compound, symmetry, system, method, remark, highest zone-center phonon [cm⁻¹], observed
trigonal Ge1 Si2, #164, +2.4% biaxial strain in the (0001) plane, MACE-MPA-0 (machine-learned potential), without LO-TO splitting, 410, -
NbS2, P63/mmc, -, DFT-LDA, without LO-TO splitting, 416, "NbS2 (3-layer polytype, R3m): highest zone-centre phonon 450 cm⁻¹ (Raman spectroscopy)"